First-principles data

Cd1 In1 O4 Sc1 (R3m, #160) was studied in SevenNet-l3i5 (machine-learned potential), where its E_f equals -2.06 eV/atom.
Ge1 Mg4 Sn1 (P4/mmm, #123) was studied in PBE, where its atomic volume equals 24.4 Å3/atom.
CuNbO3 (Cmcm) was studied in PBEsol, where its theoretical density equals 6.269 g cm⁻³, its mean nearest-neighbour (NN) spacing equals 2.016 Å, its a-axis lattice constant equals 7.437 Å, its b equals 7.616 Å, its c equals 7.648 Å and its Cu-site bond distance averaged over the first neighbor shell equals 2.453 Å.
hexagonal Gd2O3 (P-3m1) (-1% biaxial strain in the (0001) plane) was studied in r2SCAN (remark: doubtful), where its average electron effective mass equals 2.72 m_0.
Within PBE, cubic lanthanum aluminum oxide (Pm-3m, #221) (+0.8% equibiaxial strain in (001)) is found to have a calculated Eg^dir of 3.558 eV. Experimentally, unstrained LaAlO3 (R-3c) has a band gap of 5.6 eV (single crystal, optical measurement).
Co2 Fe2 Ni1 Pt1 (P4mm, #99) (-2.4% equibiaxial strain in (001)) was studied in PBE, where its a-axis lattice constant equals 2.800 Å, its c equals 9.194 Å, its theoretical density equals 11.13 g cm⁻³, its mean nearest-neighbour (NN) spacing equals 2.456 Å, its minimum first-shell distance around Fe equals 2.406 Å and its longest Fe–neighbour distance in the first coordination sphere equals 2.465 Å.
Al3 In2 N8 Y3 (Cm, #8) was studied in PBEsol, where its calculated Eg equals 1.38 eV.
Within LDA, HgPNI2 (Amm2) (at 1 GPa) (remark: doubtful: the k-points may have missed a band edge, or a crossing of bands) is found to have an average electron effective mass of 0.74 m_0.